Crystal & Space group & Case & Theory & Remark & Result & expt. \\
\hline
NbPd$_{8}$V$_{3}$ & C2/m & - & PBEsol & - & calculated E$_{gap}$ 0.00 eV & - \\
Al$_{2}$C$_{4}$Ti$_{3}$W$_{3}$ & P3m1 & - & r2SCAN & - & electrical resistivity at 300 K 83.8 micro-ohm cm & - \\
HgMg$_{3}$SSe$_{3}$ & Amm2 & - & r2SCAN & - & average volume per atom 26.1 Å3/atom & - \\
CdHgSe2 & Cm & +1.5% biaxial strain in the (001) plane & PBEsol & - & lowest optical phonon frequency at Γ (imaginary shown as negative) 22.53 cm-1 & - \\
Al$_{2}$InN$_{4}$Y & I-4 & - & DD-r2SCANH & - & calculated E$_{gap}$ 3.35 eV & - \\
Al$_{3}$InSb$_{4}$ & P3m1 & biaxially strained by +3% in the (11-20) plane & r2SCAN & - & calculated direct gap E$_{g}$,dir 0.647 eV & - \\
CuTa$_{2}$ & P2$_{1}$/m & - & PET-MAD-S 1.6 (machine-learned potential) & - & ΔE$_{f}$ 0.07 eV/atom & - \\
AgRh$_{2}$Y$_{3}$ & P4/mmm & biaxially strained by -1.5% in the (001) plane & WC & - & calculated E$_{gap}$ 0.00 eV & - \\
HgMg$_{2}$S$_{4}$Zn & P3m1 & - & GLLB-SC & - & electron effective mass 0.24 m0 & - \\
wurtzite SZn & P6$_{3}$mc & +2.4% uniaxial deformation along [11-20] & LDA & - & calculated E$_{gap}$ 1.87 eV & unstrained SZn (2H, P63mc): band gap = 3.91 eV (2 K, gap at Gamma) \\
BiFTe & P3m1 & +1.6% [11-20] uniaxial strain, lateral dimensions fixed & HSE06+D3 & doubtful: a control may not isolate what it is meant to, or may not be quite as described & lowest optical phonon frequency at Γ (imaginary shown as negative) 65.77 cm-1 & - \\
As$_{3}$GaIn$_{3}$Sb & Pm & -0.75% uniaxial deformation along [001] & SOGGA11 & - & elastic strain energy 0.275 meV/atom; uniaxial stress (tension positive) -0.377 GPa & - \\
AuGaTe2 & P1 & - & HSE06 & doubtful: it relaxed to a cell whose proportions differ from the given one's by over 8% & calculated E$_{gap}$ 1.28 eV & - \\
HfTaAl2 & P4/mmm & - & r2SCAN & - & ρ$_{0λ}$ along c 9.574 10⁻¹⁶ Ω m² & - \\
Al$_{2}$Ga$_{2}$N$_{3}$Sb & Cm & - & HSE06 & - & near-Fermi-level density of states (DOS, window half-width ≈ 0.2 eV) 0.150 states/eV per atom & - \\
BaPbSn2F8 & Imm2 & - & PBEsol & - & K$_{0}$ 43 GPa & - \\
Al$_{3}$Ru$_{2}$ & I4/mmm & biaxially strained by -4.5% in the (110) plane & r2SCAN & - & unit-cell parameter a 3.052 Å; length of lattice vector c 13.62 Å; density 7.427 g cm⁻³; mean nearest-neighbour distance 2.437 Å; shortest center-to-vertex distance in the Ru coordination polyhedron 2.412 Å; maximum first-shell bond length around ruthenium 3.052 Å & - \\
BiGaO$_{6}$S & P312 & - & r2SCAN & without LO-TO splitting & highest phonon wavenumber at q = 0 (without LO–TO splitting) 755 cm-1 & - \\
CdLi$_{2}$Se$_{4}$Si & I-4 & -1.6% uniaxial deformation along [100] & r2SCAN & - & average volume per atom 24.2 Å3/atom & - \\
CoHfMoTi & P4mm & - & MACE-MPA-0 (machine-learned potential) & - & lowest optical phonon frequency at Γ (imaginary shown as negative) 84.27 cm-1 & - \\
Mo & - & - & PET-OMAD-S (machine-learned potential) & - & Hill-averaged shear modulus G$_{H}$ 92.32 GPa; E$_{Hill}$ 247.5 GPa; elastic stiffness coefficient c$_{11}$ 425.0 GPa; elastic stiffness coefficient c$_{12}$ 175.3 GPa; elastic stiffness coefficient c$_{44}$ 75.31 GPa; Voigt-Reuss-Hill Poisson ratio ν$_{VRH}$ 0.341 & shear modulus = 125.6 GPa (bcc, polycrystal, 293 K), Young's modulus = 324 GPa (bcc, 298 K), C11 = 465 GPa (bcc, single crystal), C12 = 176 GPa (bcc, single crystal, 298 K), C44 = 110 GPa (bcc), Poisson's ratio = 0.321 (bcc, 293 K) \\
Mg3Lu & Fm-3m & - & SevenNet-0 (machine-learned potential) & - & ΔE$_{f}$ -0.03 eV/atom & - \\
AsITe & P3m1 & - & r2SCAN+rVV10 & doubtful & electron effective mass 0.77 m0 & - \\
Al$_{2}$GaP$_{3}$ & P3m1 & - & PBEsol on HSE06 bands with spin–orbit coupling & - & mobility of holes parallel to the basal plane at room temperature 156.9 cm² V⁻¹ s⁻¹; mobility of holes in the c direction at room temperature 83.18 cm² V⁻¹ s⁻¹; 300 K mobility of holes in the loading direction 83.18 cm² V⁻¹ s⁻¹; average hole mobility perpendicular to the stress at room temperature 156.9 cm² V⁻¹ s⁻¹ & - \\
ClNa & - & biaxially strained by +2.4% in the (110) plane & r2SCAN & - & calculated E$_{gap}$ 5.82 eV & unstrained ClNa (Fm-3m): band gap = 8.5 eV \\
BaMgAg2In & I-4m2 & - & PET-MAD-S 1.6 (machine-learned potential) & - & K$_{0}$ 47 GPa & - \\
Ga$_{4}$NbPd$_{4}$Zr$_{3}$ & Cm & - & SG4 & - & near-Fermi-level density of states (DOS, window half-width ≈ 0.4 eV) 0.691 states/eV per atom & - \\
Ni$_{2}$PbTi & Fm-3m & - & MACE-MPA-0 (machine-learned potential) & - & K$_{0}$ 135 GPa & - \\
Mg2Zn4S5Se & P3m1 & - & r2SCAN & - & ΔE$_{f}$ -1.18 eV/atom & - \\
CGaTa$_{2}$ & R3m & - & PET-OMat-S (machine-learned potential) & without LO-TO splitting & highest phonon wavenumber at q = 0 (without LO–TO splitting) 657 cm-1 & - \\
Ba$_{4}$Bi$_{2}$O & I4mm & - & PET-OMat-S+D3(BJ) (machine-learned potential) & - & average volume per atom 37.4 Å3/atom & - \\
CdGaSbTe & R3m & biaxially strained by +2.25% in the (0001) plane & mBJ & - & calculated E$_{gap}$ 0.37 eV & - \\